compound & space group & theory & result & lab value \\
\hline
Al$_{2}$GaTe$_{3}$ & #12 & G0W0 from r2SCAN & G₀W₀ onset energy for fast impact ionization by hot electrons 5.18 eV; calculated G0W0 quasiparticle gap used in the ionisation rate calculation 2.42 eV; hole energy at the onset of rapid impact ionization from G₀W₀ 5.0 eV; G_0W_0 lifetime τ$_{e}$ at E − E$_{CBM}$ = 15 eV 0.48 fs & - \\
zircon O$_{4}$ScV & - & G0W0 from r2SCAN & G₀W₀ onset energy for fast impact ionization by hot electrons 8.84 eV; calculated G0W0 quasiparticle gap used in the ionisation rate calculation 4.79 eV; hole energy at the onset of rapid impact ionization from G₀W₀ 17.0 eV; G_0W_0 lifetime τ$_{e}$ at E − E$_{CBM}$ = 15 eV 0.90 fs & optical gap = 3.49 eV (77 K, lowest band of the luminescence excitation spectrum) \\
BaIS & #71 & G0W0 from r2SCAN & G₀W₀ onset energy for fast impact ionization by hot electrons 9 eV; calculated G0W0 quasiparticle gap used in the ionisation rate calculation 4.29 eV; hole energy at the onset of rapid impact ionization from G₀W₀ 9.9 eV; G_0W_0 lifetime τ$_{e}$ at E − E$_{CBM}$ = 15 eV 0.83 fs & - \\
BaP$_{8}$ & #2 & G0W0 from r2SCAN & G₀W₀ onset energy for fast impact ionization by hot electrons 4.4 eV; calculated G0W0 quasiparticle gap used in the ionisation rate calculation 1.56 eV; hole energy at the onset of rapid impact ionization from G₀W₀ 4.2 eV; G_0W_0 lifetime τ$_{e}$ at E − E$_{CBM}$ = 15 eV 0.45 fs & - \\
Mo$_{2}$RuSe$_{4}$ & #1 & G0W0 from r2SCAN & G₀W₀ onset energy for fast impact ionization by hot electrons 3.03 eV; hole energy at the onset of rapid impact ionization from G₀W₀ 2.9 eV; G_0W_0 lifetime τ$_{e}$ at E − E$_{CBM}$ = 15 eV 0.55 fs; calculated G0W0 quasiparticle gap used in the ionisation rate calculation 0.82 eV & Mo2RuSe4 (Chevrel phase, R-3): band gap = 1.3 eV \\
F$_{6}$SnZr & #13 & G0W0 from r2SCAN & G₀W₀ onset energy for fast impact ionization by hot electrons 8.75 eV; calculated G0W0 quasiparticle gap used in the ionisation rate calculation 6.72 eV; hole energy at the onset of rapid impact ionization from G₀W₀ 20.2 eV; G_0W_0 lifetime τ$_{e}$ at E − E$_{CBM}$ = 15 eV 1.62 fs & - \\
wurtzite MgTe & - & G0W0 from r2SCAN & G₀W₀ onset energy for fast impact ionization by hot electrons 7 eV; calculated G0W0 quasiparticle gap used in the ionisation rate calculation 4.07 eV; hole energy at the onset of rapid impact ionization from G₀W₀ 9.8 eV; G_0W_0 lifetime τ$_{e}$ at E − E$_{CBM}$ = 15 eV 0.49 fs & band gap = 3.49 eV (β, wurtzite, direct) \\
coesite (O$_{2}$Si) & - & G0W0 from r2SCAN & G₀W₀ onset energy for fast impact ionization by hot electrons 16.7 eV; hole energy at the onset of rapid impact ionization from G₀W₀ 18.5 eV; G_0W_0 lifetime τ$_{e}$ at E − E$_{CBM}$ = 15 eV 23.04 fs; calculated G0W0 quasiparticle gap used in the ionisation rate calculation 9.54 eV & O2Si (α-quartz, P3121): band gap = 8.9 eV \\
orthorhombic CaHfO3 & Pnma & G0W0 from r2SCAN & G₀W₀ onset energy for fast impact ionization by hot electrons 10.05 eV; calculated G0W0 quasiparticle gap used in the ionisation rate calculation 6.88 eV; hole energy at the onset of rapid impact ionization from G₀W₀ 16.1 eV; G_0W_0 lifetime τ$_{e}$ at E − E$_{CBM}$ = 15 eV 1.05 fs & - \\
Br$_{2}$Hf & #160 & G0W0 from r2SCAN & G₀W₀ onset energy for fast impact ionization by hot electrons 3.01 eV; calculated G0W0 quasiparticle gap used in the ionisation rate calculation 1.23 eV; hole energy at the onset of rapid impact ionization from G₀W₀ 6.0 eV; G_0W_0 lifetime τ$_{e}$ at E − E$_{CBM}$ = 15 eV 0.54 fs & - \\
AlBr$_{4}$Ga & #52 & G0W0 from r2SCAN & G₀W₀ onset energy for fast impact ionization by hot electrons 7.84 eV; calculated G0W0 quasiparticle gap used in the ionisation rate calculation 6.64 eV; hole energy at the onset of rapid impact ionization from G₀W₀ 13.4 eV; G_0W_0 lifetime τ$_{e}$ at E − E$_{CBM}$ = 15 eV 0.95 fs & - \\
BeCa$_{2}$N$_{2}$ & #139 & G0W0 from r2SCAN & G₀W₀ onset energy for fast impact ionization by hot electrons 6.73 eV; calculated G0W0 quasiparticle gap used in the ionisation rate calculation 2.41 eV; hole energy at the onset of rapid impact ionization from G₀W₀ 13.0 eV; G_0W_0 lifetime τ$_{e}$ at E − E$_{CBM}$ = 15 eV 0.58 fs & - \\